Within r²SCANh, AlBeHO5Si in No. 14 is found to have an energy of formation of -2.82 eV/atom. Experimentally, it has a formation enthalpy of -2533 kJ/mol (euclase, 298 K). indium chloride (InCl3) in No. 12 was studied in rev-vdW-DF2, where its energy of formation equals -1.26 eV/atom. As measured, InCl3 (C2/m) has a formation enthalpy of -128.4 kcal/mol (298 K). Ba(IO3)2·H2O in No. 15 was studied in DFT-HSE06, where its energy of formation equals -1.01 eV/atom. Experimentally, it has a formation enthalpy of -1322 kJ/mol for BaH2I2O7 (compiled standard thermodynamic table). rutile-type CoF2 was studied in revPBE, where its energy of formation equals -1.66 eV/atom. In the lab, it shows a formation enthalpy of -159 kcal/mol (single crystal, 298 K). Within DFT-PBE, FeGa3 intermetallic in No. 136 is found to have an energy of formation of -0.23 eV/atom. Measurements on it find a formation enthalpy of -99.2 kJ/mol, or -0.257 eV/atom (powder, 298 K, direct synthesis calorimetry). Within SCAN, ErPt2 in Fd-3m is found to have an energy of formation of -1.33 eV/atom. When it is measured, the formation enthalpy is -323.3 kJ/mol, or -1.117 eV/atom (powder, direct synthesis calorimetry). Within PBE+D3, ScCu2 intermetallic in No. 139 is found to have an energy of formation of -0.26 eV/atom. BaGa2Ge2O8 in No. 14 was studied in DFT (LDA), where its energy of formation equals -2.29 eV/atom. Within DFT-HSE06, strontium gallium oxide (SrGa2O4) in No. 14 is found to have an energy of formation of -2.33 eV/atom. Within PET-OMat (a learned potential that was trained on PBE), at its own relaxed structure and not DFT's, rhombohedral Bi2Te3 in No. 166 is found to have an energy of formation of -0.23 eV/atom. Experimentally, Bi2Te3 (R-3m) has a formation enthalpy of -77.4 kJ/mol (298 K). Within r²SCAN+rVV10, corrected for spin-orbit coupling, huebnerite MnO4W is found to have an energy of formation of -2.33 eV/atom. As measured, it has a formation enthalpy of -1305 kJ/mol (monoclinic, 298 K). Tl-2212 (Ba2CaCu2O8Tl2) was studied in r²SCAN+U, corrected for spin-orbit coupling, where its energy of formation equals -1.76 eV/atom. rhombohedral CsGeCl3 in R3m was studied in DFT-HSE06, where its energy of formation equals -1.42 eV/atom. Within HSE06+D3, B4Li2O7 in No. 110 is found to have an energy of formation of -2.55 eV/atom. In experiments on it, the formation enthalpy is -804 kcal/mol (298 K). post-perovskite CaO3Pt was studied in DFT-PBEsol, where its energy of formation equals -1.68 eV/atom. Ba2B10O17 in P-1 was studied in revPBE+D3, where its energy of formation equals -2.51 eV/atom. Within DFT-PBEsol, TlBiTe2 in R-3m is found to have an energy of formation of -0.27 eV/atom. Within r²SCAN+U, alpha-Fe2O3 in R-3c is found to have an energy of formation of -1.70 eV/atom. In the lab, Fe2O3 (R-3c) shows a formation enthalpy of -825.5 kJ/mol, or -1.711 eV/atom (298 K). Within r²SCAN+D3, EuCdGeS4 in Ama2 is found to have an energy of formation of -1.16 eV/atom. Within r²SCAN0, LiNO3 in No. 167 is found to have an energy of formation of -0.99 eV/atom. In the lab, LiNO3 (R-3c) shows a formation enthalpy of -1.001 eV/atom (298 K). Within r²SCAN+rVV10, AsRb3S11Ta2 in No. 9 is found to have an energy of formation of -1.00 eV/atom. Pb5(PO4)3Cl in P63/m was studied in r²SCAN0, where its energy of formation equals -2.06 eV/atom. Within DFT-PBEsol, H4B2O4 in P21/c is found to have an energy of formation of -1.43 eV/atom. In experiments on H4B2O4 (phase not stated), the formation enthalpy is -335.6 kcal/mol (single crystal, 298 K, reaction calorimetry). α-P2Zn3 in No. 137 was studied in BEEF-vdW, where its energy of formation equals -0.21 eV/atom. As measured, it has a formation enthalpy of -159 kJ/mol (298 K, relative to white phosphorus).